Ag2B2SeTe3 (C2) by MVS => calculated direct band gap 1.637 eV
AlN, +1% uniaxial strain parallel to [0001] by DD-r2SCANH => calculated direct band gap 6.666 eV [measured: unstrained AlN (wurtzite, P63mc): band gap 6.28 eV (300 K)]
chalcopyrite SnZnAs2, -0.8% uniaxial strain parallel to [001] by M08-SO => calculated direct band gap 1.913 eV [measured: unstrained SnZnAs2 (I-42d): band gap 0.7 eV (polycrystal, thermal gap from Arrhenius slope of high-temperature conductivity)]
Pb3Mg2S3Se2 (R-3m) by PBEsol => calculated direct band gap 0.711 eV